Simulation summary

## Au5Na (space group P6/mmm, no. 191)
PBE results
formation energy: -0.21 eV/atom

## Al2AsGaSb2 (space group Imm2, no. 44), +1.5% biaxial strain in the (001) plane
PW91 results
elastic strain energy: 3.228 meV per atom
avg. in-plane stress (+ = tension): 1.212 GPa

## Yb2SO (space group P4/mmm)
MACE-MPA-0+D3(BJ) (machine-learned potential) results
Hill shear modulus: 46.84 GPa
Hill Young's modulus EH: 122.7 GPa
elastic constant C11: 187.1 GPa
elastic constant C12: 103.1 GPa
elastic constant C13: 39.55 GPa
elastic constant C33: 231.3 GPa

## In2Ge4O11 (space group P-1)
MACE-MPA-0+D3(BJ) (machine-learned potential) results
average volume per atom: 16.5 Å³/atom

## C4GeSi3 (space group P3m1, no. 156)
PBE results
bulk elastic modulus: 203 GPa

## Mo3Ru4Ti (space group Cmmm, no. 65)
BLYP results
remark: doubtful: it includes the strain energy of another functional's geometry
formation energy: -0.16 eV/atom

## NbW2S6, sheet, -1.2% uniaxial strain along a shortest lattice vector
PBE results
density of states N(E) averaged over approximately EF ± 0.2 eV: 0.353 states/eV per atom
elastic strain energy: 1.878 meV per atom
σ2D (uniaxial, tensile positive): -1.590 N/m

## Mo3SeSnTe7 (space group P3m1, no. 156)
rev-vdW-DF2 results
computed bandgap: 0.00 eV

## wurtzite AlN (space group P63mc), at 10 GPa
PW91 results
average volume per atom: 10.2 Å³/atom
expt.: AlN (P63mc) at ambient pressure: volume = 10.43 Å³/atom (diffraction)

## Sb2Se3, 2D form, +1% biaxial strain in its plane
PBEsol results
computed bandgap: 0.67 eV

## CoMnNi3Pd3 (space group P4mm, no. 99), +2% uniaxial strain along [001]
PBE results
average strain perpendicular to the loading direction: -0.711 %

## Fe3Mn (space group Pm-3m, no. 221)
PBE results
remark: doubtful
average volume per atom: 10.5 Å³/atom

## PtS6TiZr, 2D form, +1.5% biaxial strain in its plane
GFN1-xTB (tight binding) results
remark: doubtful
electron effective mass: 3.69 mₑ

## Hf2Zr3S10, sheet, -2.4% biaxial strain in its plane
HSE06@PBE results
ionization potential (IP): 6.79 eV

## GeSn (space group P6_3/mmc, no. 194)
PBEsol results
density of states N(E) averaged over approximately EF ± 0.2 eV: 0.488 states/eV per atom
average electron speed at the Fermi level: 10.09 10⁵ m/s
total energy with respect to the I-4m2 structure: 42.33 meV per atom

## Zn2Br3I (space group P-6m2)
LDA results
average volume per atom: 28.5 Å³/atom

## MoO6W (space group Pmm2, no. 25), +1.12% shear strain between [010] and [100]
HSE06@PBE results
computed lowest direct band-gap energy E_dir: 2.217 eV

## CNbSSc (space group R3m, no. 160)
optB88-vdW results
density of states N(E) averaged over approximately EF ± 0.2 eV: 0.308 states/eV per atom
average electron speed at the Fermi level: 3.047 10⁵ m/s

## Al5As4GaSb2 (space group P1, no. 1), +2% biaxial strain in the (100) plane
PBE0@PBE results
computed bandgap: 2.05 eV

## Al2FeRu (space group P4/mmm, no. 123), at 6 GPa
PBE results
a: 2.924 angstrom
c: 5.829 angstrom
mass density: 7.026 g cm⁻³
average nearest-neighbor distance: 2.515 angstrom

## 3R-AgCrO2
PBEsol results
lowest optical phonon frequency at Γ (imaginary shown as negative): -32.95 cm^-1

## RhCo7 (space group C2/m), +1% uniaxial strain along [001]
PBEsol results
net spin moment: 1.54 Bohr magnetons per atom

## LaLuO3 (space group P3m1, no. 156)
HSEsol results
computed lowest direct band-gap energy E_dir: 5.807 eV
expt.: LaLuO3 (Pnma): optical gap = 5.6 eV (at an unstated temperature, on a single crystal)

## Hg2SSe (space group P-4m2, no. 115)
HSE06 results
computed bandgap: 0.00 eV